We ran DFT-PBEsol on a (110) slab of tetragonal GaAlP2 (I-42d) (slab thickness = 9.6 Å) and found that its surface energy is 0.9 J/m2.
When a neutral Zn interstitial in Zn2Al5 (C2/m) (35-atom cell) is calculated with DFT-PBE (remark: doubtful: the result may have an error that comes from the set-up or the analysis), the largest shift of a host atom is 2.009 Å.
We ran DFT (r2SCAN) on orthorhombic Sr4PdPb (Pmn2_1) (remark: doubtful: it includes the strain energy of another functional's geometry) and found that its formation energy is -0.5 eV/atom.
When a (010) slab of monoclinic SnGeSi (Cm) (slab thickness 8.4 Å, H-passivated) is calculated with HSEsol, the calculated band gap is 1.8 eV.
When a (100) slab of monoclinic Sc4InN5 (C2/m) (slab thickness = 13.8 Å) is calculated with DFT (LDA) (remark: doubtful: it includes the strain energy of another functional's geometry), the surface energy is 3.5 J/m2.
When a (100) slab of tetragonal CaZn2Ge2 (P4/nmm) (slab thickness = 8.5 Å) is calculated with DFT (LDA), the density of states within about 0.2 eV of the Fermi level is 0.315 states/eV per atom.
We ran GFN1-xTB (tight binding) on In_Si (site 2 of 5) in monoclinic Si5C2Ge3 (Cm) (1-in-15 replacement) and found that its density of states within about 0.4 eV of the Fermi level is 0.166 states/eV per atom.
We ran DFT-PBEsol on a (100) slab of monoclinic aluminum orthoniobate (slab thickness = 5.8 Å) and found that its calculated smallest direct gap is 3.870 eV.
When a (100) slab of tetragonal Ba2SnPbO6 (I4/m) (slab thickness = 11.8 Å) is calculated with SCAN, the ionization potential is 6.2 eV.
We ran CHGNet 0.3.0 (machine-learned potential) on a (100) slab of tetragonal TiNbO4 (I-4m2) (slab thickness = 7.9 Å) and found that its surface energy is 0.4 J/m2.
We ran vdW-DF-C09 on a (100) slab of tetragonal lithium iron arsenide (LiFeAs) (P4/nmm) (slab thickness = 3.8 Å) and found that its density of states within about 0.2 eV of the Fermi level is 0.600 states/eV per atom, its spin polarisation near the Fermi level is 18.89 % and its largest spin moment on one atom is 2.157 μB.
We ran DFT (LDA) on a two-dimensional crystal of monoclinic VSnS4 (C2/m) (thickness of 2 layers) and found that its density of states within about 0.2 eV of the Fermi level is 0.447 states/eV per atom, its spin polarisation near the Fermi level is 46.32 % and its largest spin moment on one atom is 0.603 μB.
We ran DFT-PBEsol on neutral V_La in hexagonal LaPd2Ga3 (P6/mmm) (relative to the pure elements, supercell of 36 atoms) and found that its formation energy is 4.4 eV.
We ran vdW-DF-cx on CsYHgSe3 (Cmcm) and found that its volume is 30 Å³/atom. In the lab, CsYHgSe3 (Cmcm) shows a volume of 30.65 Å³/atom (153 K, diffraction).
We ran DFT-PBEsol on the (010) surface of orthorhombic MgSiN2 (Pna21) (12.9 Å film) and found that its surface energy is 2.1 J/m2.
When MoSi2 (Fmmm) (under +0.75% of biaxial strain in the (110) plane) is calculated with DFT-PBE, the lattice constant a is 4.536 Å, the lattice constant b is 4.582 Å and the lattice constant c is 7.928 Å.